PBEsol gives GaLiS<sub>2</sub> in I-42d, no. 122 an elastic Debye temperature θ<sub>D</sub> of 331.4 K.
HSE06@PBE gives Al<sub>2</sub>ZnO<sub>4</sub> spinel in Fd-3m, no. 227 (at a pressure of 6 GPa) a calculated minimum direct band gap of 6.201 eV.
PET-MAD-S 1.6 (machine-learned potential) gives TiMoGe2 in P4mm an enthalpy of formation of -0.30 eV per atom.
PET-OMat-S (machine-learned potential) gives fluorite-type SrCl<sub>2</sub> (-4.5% strain along [111], no Poisson relaxation) an energy difference ΔE with respect to the unstrained lattice of 9.277 meV atom⁻¹ and a uniaxial tensile stress (negative in compression) of -2.356 GPa.
AM05 gives antifluorite K2Se in Fm-3m a mean atomic volume of 38.0 Å3/atom. As measured, it has a volume of 37.69 Å³/atom (diffraction).
r²SCAN predicts that ceria (CeO<sub>2</sub>) in Fm-3m, no. 225 has a lattice parameter a of 5.435 Å, a volumetric mass density of 7.121 g/cm^3, a mean nearest-neighbour distance of 2.353 Å, a shortest Ce nearest-neighbour distance of 2.353 Å and a longest Ce bond length in the first coordination shell of 2.353 Å. In experiments on CeO2 (Fm-3m), a = 5.413 Å (fluorite, powder, XRD) and the density is 7132 kg/m³ (296 K).
GW (G0W0@PBEsol) predicts that 2H-MoSSe has a calculated electronic band gap of 1.10 eV. Experimentally, MoSSe (P3m1) has a band gap of 1.96 eV (film, 1 layer, 13 K, scanning tunnelling spectroscopy).
PBEsol gives Ru a bulk modulus K of 351 GPa. Experimentally, it has a bulk modulus of 310.6 GPa (single crystal, 298 K, Reuss value from single-crystal elastic constants).
LDA gives GaInPAs in R3m, no. 160 a calculated minimum direct band gap of 0.346 eV.
PBE predicts that Sn<sub>4</sub>Ni<sub>4</sub>TiZr<sub>3</sub> in P-43m, no. 215 has an enthalpy of formation of -0.66 eV per atom.
PET-OMat-S (machine-learned potential) gives ordered Mg<sub>0.5</sub>Zn<sub>0.5</sub>O in P-6m2, no. 187 (uniaxial [1-100] strain of +1%) an energy difference ΔE with respect to the unstrained lattice of 0.384 meV atom⁻¹ and a uniaxial tensile stress (negative in compression) of 1.046 GPa.
PBEsol gives beta-Sn (biaxial ε<sub>∥</sub> = +2%, (001) plane) a perpendicular strain ε<sub>⊥</sub> along the (001) normal of -1.254 %.